Computed values

Calculations on Ti8C4O3N (#166) with DFT (r2SCAN) yield a resistivity times mean free path along worst axis of 17.7 ×10⁻¹⁶ Ω m². Calculations on Mg3Rh2Ga2 (#166) with DFT (r2SCAN) yield a field gradient Vzz (Rh) of 2.23 ×10²¹ V/m², a field gradient's asymmetry (Rh) of 0.00, a field gradient Vzz (Ga) of 9.13 ×10²¹ V/m², a field gradient's asymmetry (Ga) of 0.00, a quadrupole coupling size (Ga) of 37.8 MHz and a highest NQR line (Ga) of 18.9 MHz. With DFT (r2SCAN), we obtain for CaNi2In9 (#191) a unscreened plasma energy of free electrons of 4.50 eV, a lowest plasmon of 11.69 eV, a plasmonic quality −ε1/ε2 at 633 nm of 0.71, a sunlight absorbed by an opaque piece of 29 %, a daylight through a 10 nm film of 18 % and a width of hyperbolic range of 0.00 eV. With DFT (r2SCAN), we obtain for LaZn2Ge (#123) an elastic constant (C11) of 122 GPa, an elastic constant (C12) of 59.9 GPa, an elastic constant (C13) of 31.2 GPa, an elastic constant (C33) of 89.3 GPa, an elastic constant (C44) of 37.7 GPa and an elastic constant (C66) of 57.0 GPa. Calculations on Sr2PtGa10 (#139) with DFT (r2SCAN) yield a resistivity times mean free path along worst axis of 38.5 ×10⁻¹⁶ Ω m². Calculations on La2Be2GeO7 (#113) with DFT (r2SCAN) yield an electron density of states mass of 0.57 m_e, an effective density of conduction states at 300 K of 1.1e+19 per cm³, a distance to the next conduction band of 0.34 eV, a hole mass of 2.8 m_e, a hole density of states mass of 2.6 m_e and an effective density of valence states at 300 K of 1e+20 per cm³. Calculations on aragonite-type LaBO3 with DFT (r2SCAN) yield a volume of 12 Å³/atom. In the lab, LaBO3 (Pnma) shows a volume of 12.52 Å³/atom (diffraction). With DFT (r2SCAN), we obtain for Zr4ZnGa3 (#25) a states at the Fermi level of 0.64 per eV per atom.